| Compound | Space group | Case | Method | Remark | Calculated electronic band gap [eV] | experiment |
|---|---|---|---|---|---|---|
| Fe₄Ni₄Pt₅ | No. 87 | (101) face, 6.9 Å thick | GGA-PBEsol | - | 0.00 | - |
| Cu₂HPS₄ | No. 1 | - | HSE | - | 2.50 | - |
| AlCu₅Pt₆ | No. 65 | - | HSE | - | 0.00 | - |
| HfTaTi2Se8 | C2/m | sheet, 2 layers | HSE06+D3(BJ) | - | 0.00 | - |
| NbPdSi | No. 62 | (010) face, 3.7 Å thick | HSE | - | 0.00 | - |
| Ta3Nb8 | C2/m | (001) surface, 12.4 Å film | HSE | - | 0.00 | - |
| C₂GePbSi₁₆ | No. 8 | - | HSE | - | 0.00 | - |
| ZrTiPd2 | P4/mmm | (110) surface, 10.8 Å film | HSE | - | 0.00 | - |
| GeMo₃Si₅ | No. 44 | (010) face, 19.3 Å thick | LDA | - | 0.00 | - |
| BaSrAl4O8 | P1 | - | GAM | - | 4.06 | - |
| MgLaSi2 | I41/amd | - | HSE | - | 0.00 | - |
| CaNiSi₂ | No. 194 | (11-20) face, 9.6 Å thick | HSE | - | 0.00 | - |
| AgZn2BO4 | I-42m | (100) surface, 9.5 Å film | HSE | - | 2.14 | - |
| HfS₆Zr₂ | No. 164 | (11-20) face, 9.4 Å thick | HSE | doubtful: the cells may differ in a second way, such as a distortion that only some of them made, so their differences needn't come from the stated change | 1.00 | - |
| AuInTe₃Zr | No. 11 | - | GGA-PBEsol | - | 0.00 | - |
| Ag₈Hf | No. 139 | - | LDA | - | 0.00 | - |
| NpTe | Fm-3m | (110) surface, 8.6 Å film | HSE | - | 0.00 | - |
| Cl₆InLi₂Rb | No. 148 | (11-20) face, 9.6 Å thick | HSE | - | 4.74 | - |
| Pd10CdNi | C2/m | - | HSE | - | 0.00 | - |
| AgBSe₂ | No. 2 | - | HSE06+D3 | - | 1.93 | - |
| Hf4C2AsS | P-6m2 | (11-20) surface, 8.4 Å film | HSE | - | 0.00 | - |
| B₂NP | No. 160 | (11-20) face, 7.3 Å thick | GGA-PBEsol | - | 0.36 | - |
| Ga2AlAsSb2 | P1 | - | HSE12 | - | 1.25 | - |
| Cu₂Si | No. 189 | (10-10) face, 21.9 Å thick | HSE | - | 0.00 | - |
| Cu₅GePd₆ | No. 65 | (010) face, 12.6 Å thick | HSE | - | 0.00 | - |
| InLi₂ScTe₄ | No. 43 | - | HISS+SOC | - | 0.41 | - |
| Li₂S₃Te | No. 14 | (001) face, 11.5 Å thick | rMS-RPBEl | - | 1.17 | bulk Li2S3Te (P21/c): optical gap = 1.95 eV (at an unstated temperature, from the optical absorption spectrum) |
| C₂GaTa₄Zn | No. 187 | (11-20) face, 7.7 Å thick | HISS+SOC | - | 0.00 | - |
| PdTaZn₂ | No. 123 | - | HSE | - | 0.00 | - |
| PdTa₃ | No. 65 | - | HSE | - | 0.00 | - |
| CrAl2 | I41/amd | (001) surface, 17.3 Å film | HISS | - | 0.00 | - |
| CoCuPt | No. 107 | (110) face, 11.3 Å thick | N12 | - | 0.00 | - |